DFT results

Cu2Mo3Nb7Ti6 (P4mm, No. 99); r2SCAN; formation energy 0.0 eV per atom
NiScP (P-6m2, No. 187); r2SCAN; bulk modulus 144 GPa
K2CdSnS4 (I-42m); HSEsol; calculated band gap 3.3 eV; vs measured: K2CdSnS4 (monoclinic): band gap 2.2 eV
tetragonal CuMnAs; r2SCAN; calculated band gap 0.0 eV
ZrNF (P21/c, No. 14); HSE06; formation energy -2.7 eV per atom
MnBaSbF (P4/nmm, No. 129); r2SCAN+U; largest atomic moment 4.43 μB; magnetisation 0.00 T; lead of parallel spins over the best other order -200.4 meV per magnetic atom; vs measured: ordered moment 3.66 μB (for Mn, at 4 K, by neutron diffraction, on a powder)
Zr2CrH6 (I4/mmm); r2SCAN; density 5.24 g/cm³; energy above competing phases 7 meV/atom; cohesive energy 3.63 eV/atom; states at Fermi level 0.17 per eV per atom
Al7Ti2Sc (Cmmm, No. 65); r2SCAN; calculated band gap 0.0 eV
TaOIBr (C2/m); r2SCAN+rVV10; volume 24 Å³ per atom
RaNiI6 (R-3), no spin; r2SCAN+rVV10; formation energy -0.8 eV per atom
dolomite CaMg(CO3)2 (R-3); HSE06; calculated band gap 7.2 eV
WFeMg2O6 (P1, No. 1); r2SCAN+U; volume 11 Å³ per atom
MnThB4 (Pbam, No. 55); r2SCAN; magnetic moment 0.0 μB per atom
VOF (Cm, No. 8), transition: Curie; r2SCAN+U fit to orders; Curie-Weiss temperature by the fit to orders 397 K; magnon bandwidth by the fit to orders 194 meV; spin-wave stiffness by the fit to orders 156 meV Å²; vs measured: VOF (rutile, P42/mnm): Curie-Weiss temperature -10 K
TmAlCO (P63mc); r2SCAN; volume 13 Å³ per atom
ReAlO4 (C2/m, No. 12); r2SCAN; centre of the filled O p states -5.36 eV
double perovskite RuLa2LiO6; r2SCAN; calculated least direct gap 1.28 eV
SmKGeSe4 (P21, No. 4); r2SCAN; volume 30 Å³ per atom; vs measured: volume 28.80 Å³/atom (298 K, diffraction)
U2BC (P21/m, No. 11); r2SCAN; density 14.47 g/cm³; energy above competing phases 190 meV/atom; cohesive energy 6.38 eV/atom; states at Fermi level 0.96 per eV per atom
NbVNi2B2 (Pmn21); HSE06; calculated band gap 0.0 eV
Ba2CoO5 (Cmcm, No. 63); r2SCAN+U; volume 15 Å³ per atom
Ta4HoC5 (I4/m, No. 87); PBE; shear modulus 196 GPa; Young's modulus 477 GPa
AsO2F (P-1); r2SCAN+D4; volume 13 Å³ per atom
BaXeF8 (I-4, No. 82); r2SCAN; volume 18 Å³ per atom